First-principles data

According to PBE, a two-dimensional (2D) nanosheet of Sn2NBr (+0.8% uniaxial strain in its plane, at right angles to a shortest lattice vector) (remark: doubtful) has a hole effective mass mh* harmonically averaged over directions of 0.310 m_0.

Experimentally, Si (Fd-3m) has a shear modulus of 66.6 GPa (isotropic aggregate from single-crystal elastic data), a Vickers hardness of 12 GPa and a longitudinal speed of sound of 9.04 km/s. Experimentally, Si (diamond cubic, Fd-3m) has a Poisson's ratio of 0.28 (300 K, (100) orientation). Experimentally, Si (phase not stated) has a Young's modulus of 166.3 GPa (297 K, constituent phase in melt-infiltrated SiC/SiC composite). At the EDIP (force field) level, lonsdaleite elemental silicon shows a Voigt–Reuss–Hill shear modulus of 64.45 GPa, a VRH Young's modulus of 159.3 GPa, a total energy with respect to the diamond structure of 0.000 meV atom⁻¹, a Poisson's ratio νH in the Hill approximation of 0.236, an empirically predicted hardness HV of 9.732 GPa and an aggregate compressional wave velocity VP of 8.946 km/s.